Computed values

Compound, Space group, Case, Functional, Mean atomic volume [Å3/atom], expt.
Cs₃Br₂I, "P3̄m1, No. 164", -, hybrid DFT (HSE06), 52.8, -
AlNO₄, "P2₁, No. 4", -, MACE-MPA-0 (machine-learned potential), 11.7, -
B2 RuAl, Pm-3m, -0.5% biaxial strain in the (110) plane, DFT (PBEsol), 13.1, unstrained RuAl (Pm-3m): volume 13.39 Å³/atom (diffraction)
neodymium cobalt silicide (NdCoSi₃), "I4mm, No. 107", -, SevenNet-0 (machine-learned potential), 16.4, -
intermetallic TaCr, "Pm3̄m, No. 221", -, MS2, 14.5, -
Ti₈CO, "Fm3̄m, No. 225", -, SCAN, 14.6, -
rock-salt CdS, Fm-3m, -1% biaxial strain in the (110) plane, DFT (r2SCAN), 20.0, unstrained CdS (F-43m): volume 24.81 Å³/atom (diffraction)
intermetallic FeAg₂Cu, "P4/mmm, No. 123", -, TM, 14.3, -
palladium nickel germanide (PdNi₂Ge₄), "R3̄m, No. 166", +3% biaxial strain in the (0001) plane, DFT (r2SCAN), 15.8, -
AgAl₂AsSe₂, "I4̄m2, No. 119", -, PBE0, 24.1, -
ScAu4, I4/m, +1.6% uniaxial strain along [110], DFT (r2SCAN), 17.8, -
intermetallic BaGa₃Sn, "I4mm, No. 107", -, DFT (r2SCAN), 24.9, -
In₄P₂AsSb, "P3m1, No. 156", -, PET-OMat-S (machine-learned potential), 29.7, -
strontium titanium oxide (Sr₆TiO₈), "Fm3̄m, No. 225", -, PET-OMAD-S (machine-learned potential), 16.4, -
Cs4CuAu2Ag, Pmm2, -, MACE-MPA-0 (machine-learned potential), 43.3, -
intermetallic LuZr₃, "Pmm2, No. 25", -, rMS-RPBEl, 24.6, -
MgScAlHfN₄, "P2/m, No. 10", -, PET-OMAD-S (machine-learned potential), 10.3, -
magnesium tin sulfide (Mg₃SnS₄), "P4/mmm, No. 123", -, PET-OMat-S (machine-learned potential), 20.0, -
cadmium lead selenide (CdPbSe₂), "P4/mmm, No. 123", -, HSEsol, 25.3, -
CdSb2, P-3m1, -, MS2, 26.7, -
alpha-silver gallium oxide, -, at 2.5 GPa, DFT (r2SCAN), 11.8, "AgGaO2 (Pna21) at ambient pressure: volume 13.59 Å³/atom (293 K, diffraction)"
magnesium sulfide (MgS₂), "Pa3̄, No. 205", -, r2SCAN+D3(BJ)-ATM, 18.7, -
yttrium zirconium nitride (YZr₂N₃), "I4/mmm, No. 139", +1% biaxial strain in the (001) plane, MS-B86bl, 13.1, -
hafnium aluminum boride (Hf₃Al₂B₄), "R32, No. 155", -, DFT (PBEsol), 12.2, -
intermetallic MgIr₂, "Fd3̄m, No. 227", -, DFT (r2SCAN), 16.3, MgIr2 (P63/mmc): volume 16.17 Å³/atom (diffraction)
intermetallic CaCu₂Au₃, "P6/mmm, No. 191", -, DFT (PBEsol), 18.0, -
η-AuSn₄, "Ccce, No. 68", +1.6% uniaxial strain along [100], r2SCAN+SOC, 25.5, unstrained AuSn4 (Aea2): volume 24.84 Å³/atom (diffraction)
Sc₂TeSe, "R3m, No. 160", -, PET-OMat-S (machine-learned potential), 22.9, -
strontium magnesium titanium oxide (SrMg₂Ti₂O₇), "Imm2, No. 44", -, MACE-MPA-0 (machine-learned potential), 11.6, -
palladium gold germanide (Pd₄Au₄Ge), "I4/mmm, No. 139", -, DFT (r2SCAN), 16.2, -
YScO3, Imma, -, DFT (r2SCAN), 12.5, -
intermetallic Cd₃Sn, "Pm3̄m, No. 221", -, hybrid DFT (HSE06), 23.8, -